First-principles data

compound, symmetry, system, theory, remark, result, experiment
HfRuPdSi₂, "I4̄m2, tetragonal", -, DFT-r2SCAN, -, volume per atom 15.3 Å³/atom, -
B2PSb, R3m, -3% uniaxial strain along [0001], PBE+D3, -, conduction-band effective mass 0.35 mₑ, -
ScGaAl2N4, P-42m, +1.2% biaxial strain in the (001) plane, PW91, -, elastic strain energy 2.034 meV/atom; mean in-plane stress (negative in compression) 2.301 GPa, -
L12 ZrIr₃, -, (001) plane strained biaxially by +1.5%, DFT-PBEsol, -, resistivity–mean free path product in the basal plane 8.050 10⁻¹⁶ Ω m²; product of resistivity and electron mean free path along the c direction 7.294 10⁻¹⁶ Ω m²; elastic strain energy 8.896 meV/atom; mean in-plane stress (negative in compression) 6.164 GPa, -
HfSiC2, R3m, -2% uniaxial strain along [0001], DFT-r2SCAN, doubtful, hole conductivity effective mass (directional harmonic mean) 1.408 mₑ, -
MgZnSSe, P3m1, at 1.5 GPa, MS2, -, conduction-band effective mass 0.20 mₑ, -
wurtzite ZnS, P63mc, started as wurtzite, DFT-PBEsol, -, bulk modulus 79 GPa, bulk modulus 76.4 GPa (single crystal)
Na2Te, Fm-3m, at 6 GPa, DFT-HSE06, -, theoretical lowest direct band-gap energy E_dir 3.508 eV, -
macedonite (lead titanium oxide), -, -, SevenNet-0 (machine-learned potential), doubtful: it relaxed to a cell whose proportions differ from the given one's by over 8%, volume per atom 14.3 Å³/atom, "volume 12.62 Å³/atom (298 K, diffraction)"
4H-germanium, -, -, PET-OMAD-S (machine-learned potential), -, volume per atom 22.8 Å³/atom, "Ge (Fd-3m): volume 22.64 Å³/atom (298 K, diffraction)"
In2S3, Cc, -, DFT-PBE, -, volume per atom 27.3 Å³/atom, In2S3 (R-3c): volume 21.83 Å³/atom (diffraction)
AlB2-type hafnium diboride, "P6/mmm, hexagonal", -, DFT-PBEsol, -, product of resistivity and electron mean free path along the c direction 23.98 10⁻¹⁶ Ω m², -
NaInO₂ (sodium indate), "P6₃/mmc, hexagonal", lattice fixed to that of CuInO₂, SCAN, doubtful, hole conductivity effective mass (directional harmonic mean) 2.046 mₑ, -
GeSi₃, "Fmm2, orthorhombic", -, GFN1-xTB (tight binding), -, volume per atom 23.7 Å³/atom, -
MgZnSe2, Cm, -, DFT-PBEsol, -, average distance d_avg from Zn to the 4 nearest atoms 2.463 Å; average distance d_avg from Mg to the 4 nearest atoms 2.553 Å, -
Hf₂TiC₃, "Immm, orthorhombic", -, DFT-PBEsol, -, "near-Fermi-level density of states (DOS, window half-width ≈ 0.2 eV) 0.147 states/eV per atom; Hill-averaged shear modulus GH 185.2 GPa; modulus of elasticity (Hill average) 447.2 GPa; Hill-averaged Poisson ratio 0.207; longitudinal wave velocity of the polycrystalline aggregate 6.875 km/s; transverse sound velocity vt of the polycrystalline aggregate 4.178 km/s", -